## tetragonal TaNa2SBr5 [I4mm]
PET-OMat-S+D3(BJ) (machine-learned potential) results
remark: without LO-TO splitting
highest zone-center phonon: 470 cm-1

## SrRuGe3 [I4mm]
PBEsol results
remark: without LO-TO splitting
highest zone-center phonon: 262 cm-1

## cubic InTi3N [Pm-3m], +3% [001] uniaxial strain
MACE-MPA-0 (machine-learned potential) results
remark: without LO-TO splitting
highest zone-center phonon: 367 cm-1

## Ba2Bi3 [Immm], -2% biaxial strain in the (001) plane
MACE-MPA-0 (machine-learned potential) results
remark: without LO-TO splitting
highest zone-center phonon: 98 cm-1

## trigonal Nb2Hf2CN3 [P-3m1]
SevenNet-0 (machine-learned potential) results
remark: without LO-TO splitting
highest zone-center phonon: 629 cm-1

## orthorhombic Rb4Br2IClF4 [Amm2], in the Cs4Br2IClF4 lattice
PBEsol results
remark: without LO-TO splitting
highest zone-center phonon: 337 cm-1

## orthorhombic AlCuRu2 [Pmmm]
PBEsol results
remark: without LO-TO splitting
highest zone-center phonon: 329 cm-1

## hexagonal In2O3 (indium oxide) [P63/mmc], under 6 GPa pressure
LDA results
remark: without LO-TO splitting
highest zone-center phonon: 652 cm-1
measured: In2O3 (Ia-3): highest zone-centre phonon = 636 cm⁻¹ (at 10 K, by Raman spectroscopy, on a single crystal)

## tetragonal PtNb2 [I4/mcm], (001) plane strained biaxially by -1.6%
HSE06 results
remark: without LO-TO splitting
highest zone-center phonon: 272 cm-1

## rhombohedral Al7As2Sb5 [R3m]
HSE06 results
remark: without LO-TO splitting
highest zone-center phonon: 370 cm-1

## tetragonal GaInLi2Se4 [I-4], +3% strain along [001], no Poisson relaxation
r2SCAN results
remark: without LO-TO splitting
highest zone-center phonon: 334 cm-1

## tetragonal SnCd2SiN4 [I-4], in the Zn2SnSiN4 lattice
r2SCAN results
remark: without LO-TO splitting
highest zone-center phonon: 964 cm-1

## monoclinic Mg2Sr3BaAs4 [Cm], +1.5% strain along [001], no Poisson relaxation
PBEsol results
remark: without LO-TO splitting
highest zone-center phonon: 273 cm-1

## monoclinic Nb3Ta3As3Sb2P [C2]
PET-MAD-S 1.6+D3(BJ) (machine-learned potential) results
remark: without LO-TO splitting
highest zone-center phonon: 353 cm-1

## orthorhombic Al2GaBAs4 [Amm2]
LDA results
remark: without LO-TO splitting
highest zone-center phonon: 551 cm-1

## orthorhombic Pt2PdPbO6 [Cmmm]
GAM results
remark: without LO-TO splitting
highest zone-center phonon: 525 cm-1

## tetragonal Ru3Ti2Nb [P4/mmm], in the ZrTi2Ru3 lattice
HSE06 results
remark: without LO-TO splitting
highest zone-center phonon: 332 cm-1

## rhombohedral Sn2STe [R-3m], under 2 GPa pressure
rVV10 results
remark: without LO-TO splitting
highest zone-center phonon: 162 cm-1

## rhombohedral Zn2Hg2CdSe5 [R3m]
r2SCAN results
remark: without LO-TO splitting
highest zone-center phonon: 224 cm-1

## orthorhombic Ga2SeTe2 [Imm2], (001) plane strained biaxially by +2%
PBEsol results
remark: without LO-TO splitting
highest zone-center phonon: 255 cm-1

## ScZrRuFe [F-43m], -0.75% biaxial strain in the (001) plane
r2SCAN results
remark: without LO-TO splitting
highest zone-center phonon: 271 cm-1

## kesterite ZnAg2SiS4, +0.8% [110] uniaxial strain
r2SCAN results
remark: without LO-TO splitting
highest zone-center phonon: 496 cm-1

## Ba2AuAlO4 [P4/mmm]
MACE-MPA-0 (machine-learned potential) results
remark: without LO-TO splitting
highest zone-center phonon: 568 cm-1

## trigonal La2S3 (lanthanum sulfide) [P-3m1]
r2SCAN results
remark: without LO-TO splitting
highest zone-center phonon: 265 cm-1

## orthorhombic TaSi2 (tantalum disilicide) [Cmcm], in the HfSi2 lattice
r2SCAN results
remark: without LO-TO splitting
highest zone-center phonon: 381 cm-1

## monoclinic Hf3N4 (hafnium(IV) nitride) [C2/m], -2.25% equibiaxial strain in (001), other strain components zero
r2SCAN results
remark: without LO-TO splitting
highest zone-center phonon: 802 cm-1

## rhombohedral Al2RhNi [R3m], in the NiAgAl2 lattice
r2SCAN results
remark: without LO-TO splitting
highest zone-center phonon: 323 cm-1

## LiPdAu6 [I4/mmm]
PET-OMat-S (machine-learned potential) results
remark: without LO-TO splitting
highest zone-center phonon: 323 cm-1

## tetragonal Al2Zn2Ba [P4/mmm]
optPBE-vdW results
remark: without LO-TO splitting
highest zone-center phonon: 232 cm-1

## ZnSe (zinc selenide)
PET-OMAD-S (machine-learned potential) results
remark: without LO-TO splitting
highest zone-center phonon: 208 cm-1
measured: highest zone-centre phonon = 207 cm⁻¹ (zincblende, Raman scattering)

## trigonal Pb4SSeTe2 [P3m1]
r2SCAN results
remark: without LO-TO splitting
highest zone-center phonon: 193 cm-1

## rhombohedral Mg4SeTe3 [R3m], (0001) plane strained biaxially by -0.8%
PBEsol results
remark: without LO-TO splitting
highest zone-center phonon: 306 cm-1